Simulation summary

compound	symmetry	case	measured	method	remark	result
LaNiB4	Cmmm	-	-	r2SCAN	-	calculated band gap Eg 0.0 eV
TiWB2	Amm2	-	-	PBE	-	G-modulus 226 GPa; modulus of elasticity 534 GPa
tetragonal Cs4Al3F13	P4/mmm, #123	-	-	HSE06	-	calculated band gap Eg 8.1 eV
tetragonal SrZn(CO3)2	I-42d, #122	-	-	r2SCAN	-	ΔEf -2.0 eV atom⁻¹
tetragonal ThSbS	P4/nmm, #129	-	-	r2SCAN	-	calculated band gap Eg 0.0 eV
monoclinic ordered Sc2I1.5Cl1.5	Cm, #8	-	-	r2SCAN+rVV10	-	magnetic moment 0.0 μB per atom
ICl3	P-1	-	-	diffusion Monte Carlo on cohesion (with LDA's fixed nodes)	-	DMC cohesive energy 1.44 eV atom⁻¹
monoclinic Y2Hf5O13	C2, #5	-	-	PBE	-	magnetic moment 0.0 μB per atom
orthorhombic NaLiMg3Sn2	Ima2, #46	-	-	r2SCAN	-	magnetic moment 0.0 μB per atom
SbAs3Se6	Pm	-	-	r2SCAN+rVV10	-	theoretical density 5.46 g/cc; energy above the lowest-energy combination of other phases 34 meV/atom; E_coh 2.96 eV atom⁻¹
tetragonal ZrTa7NbS	P4/nmm, #129	-	-	PBE	-	theoretical density 13.31 g/cc; energy above the lowest-energy combination of other phases 52 meV/atom; E_coh 7.60 eV atom⁻¹; total DOS at the Fermi energy 1.16 per eV per atom
orthorhombic Ni3O4	Cmmm, #65	-	-	r2SCAN+U	-	average volume per atom 10 Å^3/atom
LiBO2	Cmc21	-	LiBO2 (P21/c): optical gap = 7.56 eV (vacuum-UV transmission cutoff)	HSE06	-	calculated minimum direct band gap 7.14 eV
monoclinic CaNi(TeO3)2	C2/c, #15	-	-	r2SCAN+U	the magnetic order is undecided	magnetic moment 0.0 μB per atom
orthorhombic RhO(OH)	Fdd2, #43	-	-	r2SCAN	-	magnetic moment 0.0 μB per atom
orthorhombic CaHfMoO6	P21212, #18	-	-	HSE06	-	calculated band gap Eg 4.5 eV
rhombohedral Mn2O3	R-3, #148	-	Mn2O3 (bixbyite, Tl2O3 type, Ia-3): density = 5.032 g/cm³ (298 K, X-ray density); Mn2O3 (phase not stated): cohesive energy = 4.76 eV per atom	r2SCAN+rVV10	-	theoretical density 5.28 g/cc; energy above the lowest-energy combination of other phases -1 meV/atom; E_coh 5.22 eV atom⁻¹
trigonal Th2CCl2	P-3m1, #164	-	-	r2SCAN+rVV10	-	average volume per atom 24 Å^3/atom
orthorhombic PH2F3	Cmc21, #36	-	-	r2SCAN+D4	-	theoretical density 2.24 g/cc
orthorhombic CsAuHfSe2S	Cmcm, #63	spin polarisation off	-	r2SCAN	-	average volume per atom 27 Å^3/atom
Mo(OH)3	R3c	-	-	r2SCAN+U+rVV10	-	theoretical density 4.05 g/cc; energy above the lowest-energy combination of other phases -1 meV/atom
chalcopyrite-type ZnSnSb2	-	-	-	r2SCAN	-	ΔEf -0.1 eV atom⁻¹
orthorhombic RuTa2S4	Pnnm, #58	-	-	r2SCAN	-	magnetic moment 0.0 μB per atom
monoclinic VCrH2	C2/m, #12	-	-	r2SCAN	-	magnetic moment 0.0 μB per atom